DFT results

1. Hf4N3 (space group I4/mmm), -0.75% uniaxial strain along [001]: PBEsol a 4.494 Å, c-axis lattice parameter 8.964 Å, density 13.87 g cm⁻³, average nearest-neighbour interatomic distance 2.203 Å, shortest Hf–X distance (X in the first shell) 2.151 Å, maximum first-shell bond length around hafnium 2.249 Å
2. hafnium niobium nitride (HfNb₂N₃) (space group I4/mmm), -2% uniaxial strain parallel to [001]: PBEsol a 3.131 Å, c-axis lattice parameter 13.07 Å, density 10.53 g cm⁻³, average nearest-neighbour interatomic distance 2.147 Å, shortest N–X distance (X in the first shell) 2.134 Å, maximum first-shell bond length around nitrogen 2.268 Å
3. gallium aluminum phosphide (Ga₆AlP₇) (space group R3m), +1% uniaxial strain parallel to [11-20]: PBE a 3.894 Å, c-axis lattice parameter 66.62 Å, density 3.746 g cm⁻³, average nearest-neighbour interatomic distance 2.383 Å, shortest Al–X distance (X in the first shell) 2.381 Å, maximum first-shell bond length around aluminum 2.388 Å
4. AgCuAl (space group P3m1), at 3 GPa: r2SCAN a 2.790 Å, c-axis lattice parameter 6.412 Å, density 7.622 g cm⁻³, average nearest-neighbour interatomic distance 2.592 Å, shortest Ag–X distance (X in the first shell) 2.722 Å, maximum first-shell bond length around silver 2.790 Å
5. lithium niobium oxide (Li₄NbO₄) (space group I4/m), biaxial ε_∥ = +2%, (001) plane: PBEsol a 7.786 Å, c-axis lattice parameter 3.206 Å, density 3.155 g cm⁻³, average nearest-neighbour interatomic distance 1.942 Å, shortest O–X distance (X in the first shell) 1.942 Å, maximum first-shell bond length around oxygen 2.053 Å
6. ordered LiTa₀.₅Nb₀.₅O₃ (space group C2), biaxial ε_∥ = -0.75%, (001) plane: PBE a 5.060 Å, unit-cell parameter b 9.650 Å, c-axis lattice parameter 5.138 Å, density 5.179 g cm⁻³, average nearest-neighbour interatomic distance 1.986 Å, shortest Ta–X distance (X in the first shell) 1.967 Å
7. ordered InSe₀.₅S₀.₅, isolated sheet, uniaxial ΔL/L_0 = +4% along the in-plane direction orthogonal to a shortest lattice vector: PBEsol a 3.882 Å, unit-cell parameter b 7.054 Å, average nearest-neighbour interatomic distance 2.564 Å, thickness t measured between outermost atomic centres 5.343 Å, shortest Se–X distance (X in the first shell) 2.637 Å, maximum first-shell bond length around selenium 2.665 Å
8. MnSiP (space group Cmce): PBE a 9.812 Å, unit-cell parameter b 7.742 Å, c-axis lattice parameter 7.832 Å
9. Na2PO8Cl (space group P3), -1.5% uniaxial strain along [0001]: PBEsol a 5.961 Å, c-axis lattice parameter 10.14 Å, density 1.279 g cm⁻³, average nearest-neighbour interatomic distance 1.615 Å, shortest Cl–X distance (X in the first shell) 1.454 Å, maximum first-shell bond length around chlorine 1.454 Å
10. Hf₃VCN₃ (space group I4mm), biaxial ε_∥ = +1%, (001) plane: PBE (remark: doubtful) a 4.532 Å, c-axis lattice parameter 8.947 Å, density 11.57 g cm⁻³, average nearest-neighbour interatomic distance 2.186 Å, shortest V–X distance (X in the first shell) 2.073 Å, maximum first-shell bond length around vanadium 2.403 Å
11. α-LiAlO₂, +2.4% uniaxial strain parallel to [1-100]: PBE a 2.877 Å, c-axis lattice parameter 14.34 Å, density 3.245 g cm⁻³, average nearest-neighbour interatomic distance 1.976 Å, shortest Al–X distance (X in the first shell) 1.928 Å, maximum first-shell bond length around aluminum 1.969 Å [observed: unstrained LiAlO2 (α, R-3m): a = 2.799, c = 14.18 Å, density 3.4 g/cm³ (theoretical density)]
12. CaZnSeTe (space group R3m): PBEsol a 4.102 Å, c-axis lattice parameter 20.13 Å, density 5.299 g cm⁻³, average nearest-neighbour interatomic distance 2.811 Å, shortest Zn–X distance (X in the first shell) 2.778 Å, maximum first-shell bond length around zinc 2.807 Å
13. ordered SnW₀.₅Mo₀.₅S₄ (space group Pmm2), biaxial ε_∥ = -1.5%, (100) plane: rVV10 a 3.453 Å, unit-cell parameter b 11.56 Å, c-axis lattice parameter 6.371 Å, density 5.054 g cm⁻³, average nearest-neighbour interatomic distance 2.472 Å, shortest Sn–X distance (X in the first shell) 2.684 Å
14. cubic WO₃, biaxial ε_∥ = +0.8%, (111) plane: PBEsol a 3.816 Å, density 6.929 g cm⁻³, average nearest-neighbour interatomic distance 1.908 Å, shortest W–X distance (X in the first shell) 1.908 Å, maximum first-shell bond length around tungsten 1.908 Å, out-of-plane strain ε_⊥ for the (111) orientation -0.952 % [observed: unstrained WO3 (Pm-3m): a = 3.772 Å (powder); unstrained WO3 (monoclinic, P21/c): density 7.2 g/cm³]
15. PbFCl-type ZrOS: PBE a 3.611 Å, c-axis lattice parameter 6.392 Å, density 5.550 g cm⁻³, average nearest-neighbour interatomic distance 2.384 Å, shortest Zr–X distance (X in the first shell) 2.200 Å, maximum first-shell bond length around zirconium 2.200 Å [observed: ZrOS (phase not stated): density 4.87 g/cm³]
16. ordered Sr₀.₅Ca₀.₅TiO₃ (space group Cmcm), biaxial ε_∥ = -0.75%, (010) plane: PBEsol a 7.632 Å, unit-cell parameter b 7.770 Å, c-axis lattice parameter 7.660 Å, density 4.670 g cm⁻³, average nearest-neighbour interatomic distance 2.056 Å, shortest Ti–X distance (X in the first shell) 1.947 Å
17. Fe₂Co₂PtNi intermetallic (space group Amm2), biaxial ε_∥ = -1.2%, (010) plane: PBEsol a 3.470 Å, unit-cell parameter b 3.697 Å, c-axis lattice parameter 10.71 Å, density 11.68 g cm⁻³, average nearest-neighbour interatomic distance 2.467 Å, shortest Fe–X distance (X in the first shell) 2.439 Å
18. cobalt iron niobium oxide (Co₂FeNbO₆) (space group P2₁/c): PBE+U a 5.289 Å, unit-cell parameter b 5.298 Å, c-axis lattice parameter 9.276 Å, lattice angle β of the conventional cell 124.4 degrees
19. Lu₁₂Ni₂Sn₃ intermetallic (space group I4/mmm): PBE a 9.403 Å, c-axis lattice parameter 9.825 Å
20. Li2Y (space group Fd-3m): LDA a 8.053 Å, density 2.614 g cm⁻³, average nearest-neighbour interatomic distance 3.011 Å
21. ordered Sn₀.₂₅Si₀.₇₅ (space group P3m1): r2SCAN a 4.004 Å, c-axis lattice parameter 26.86 Å, density 3.614 g cm⁻³, average nearest-neighbour interatomic distance 2.434 Å, shortest Sn–X distance (X in the first shell) 2.519 Å, maximum first-shell bond length around tin 2.701 Å
22. platinum palladium cobalt silicide (PtPdCo₂Si₄) (space group Pm), -3% uniaxial strain parallel to [010]: PBE a 5.374 Å, unit-cell parameter b 3.314 Å, c-axis lattice parameter 6.002 Å, density 8.262 g cm⁻³, average nearest-neighbour interatomic distance 2.325 Å, shortest Pt–X distance (X in the first shell) 2.436 Å
23. tantalum oxide (Ta₂O₅) (space group I4/mmm): PBEsol a 5.251 Å, c-axis lattice parameter 9.587 Å, density 5.551 g cm⁻³, average nearest-neighbour interatomic distance 1.909 Å, shortest distance between tantalum and a neighbouring atom 1.887 Å [observed: Ta2O5 (orthorhombic): density 8 g/cm³]
24. cobalt zinc oxide (Co₃Zn₂O₈) (space group P6₃mc), biaxial ε_∥ = +1%, (0001) plane: r2SCAN a 5.702 Å, c-axis lattice parameter 9.134 Å, density 5.624 g cm⁻³, average nearest-neighbour interatomic distance 1.878 Å, shortest Co–X distance (X in the first shell) 1.821 Å, maximum first-shell bond length around cobalt 1.939 Å
25. NiFe intermetallic (space group Pm-3m), pressure: 5 GPa: PBE a 2.832 Å, density 8.370 g cm⁻³, average nearest-neighbour interatomic distance 2.453 Å, shortest Ni–X distance (X in the first shell) 2.453 Å, maximum first-shell bond length around nickel 2.453 Å, volumetric change -2.640 % [observed: NiFe (tetrataenite, P4/mmm) at ambient pressure: density 8.275 g/cm³ (calculated from cell)]
26. CdSnO3 (space group C2/m): r2SCAN a 12.27 Å, unit-cell parameter b 3.264 Å, c-axis lattice parameter 6.767 Å, density 6.933 g cm⁻³, average nearest-neighbour interatomic distance 2.070 Å, lattice angle β of the conventional cell 99.24 degrees [observed: CdSnO3 (perovskite type, Pnma): density 7.615 g/cm³ (X-ray cell volume)]
27. ordered W₀.₅Mo₀.₅S₀.₅Te₁.₅ (space group P3m1), -2.4% uniaxial strain parallel to [1-100]: rVV10 a 3.441 Å, c-axis lattice parameter 13.83 Å, density 8.015 g cm⁻³, average nearest-neighbour interatomic distance 2.648 Å, shortest Te–X distance (X in the first shell) 2.736 Å, maximum first-shell bond length around tellurium 2.768 Å
28. bismuth telluride (Bi₂Te₃), isolated sheet: PBEsol a 4.347 Å, average nearest-neighbour interatomic distance 3.080 Å, thickness t measured between outermost atomic centres 7.505 Å
29. wurtzite BeTe (space group P6₃mc): PBEsol a 3.948 Å, c-axis lattice parameter 6.520 Å, density 5.157 g cm⁻³, average nearest-neighbour interatomic distance 2.424 Å, shortest Be–X distance (X in the first shell) 2.424 Å, maximum first-shell bond length around beryllium 2.435 Å [observed: BeTe (zincblende, F-43m): density 5.09 g/cm³ (calculated density)]
30. ordered Zr₀.₅Ti₀.₅N (space group P4/mmm), -0.5% uniaxial strain parallel to [001]: PBEsol a 3.118 Å, c-axis lattice parameter 4.373 Å, density 6.527 g cm⁻³, average nearest-neighbour interatomic distance 2.187 Å, shortest Ti–X distance (X in the first shell) 2.187 Å, maximum first-shell bond length around titanium 2.205 Å
31. tetragonal Nb₅Ge₃, biaxial ε_∥ = +1%, (001) plane: r2SCAN a 6.749 Å, c-axis lattice parameter 11.93 Å, density 8.341 g cm⁻³, average nearest-neighbour interatomic distance 2.642 Å, shortest Nb–X distance (X in the first shell) 2.629 Å, maximum first-shell bond length around niobium 3.219 Å [observed: unstrained Nb5Ge3 (W5Si3 type, I4/mcm): a = 10.146, c = 5.136 Å, density 8.55 g/cm³ (X-ray density)]
32. lead bismuth tantalum oxide (Pb₂BiTaO₆) (space group Fm-3m): LDA a 8.414 Å, density 10.04 g cm⁻³, average nearest-neighbour interatomic distance 2.186 Å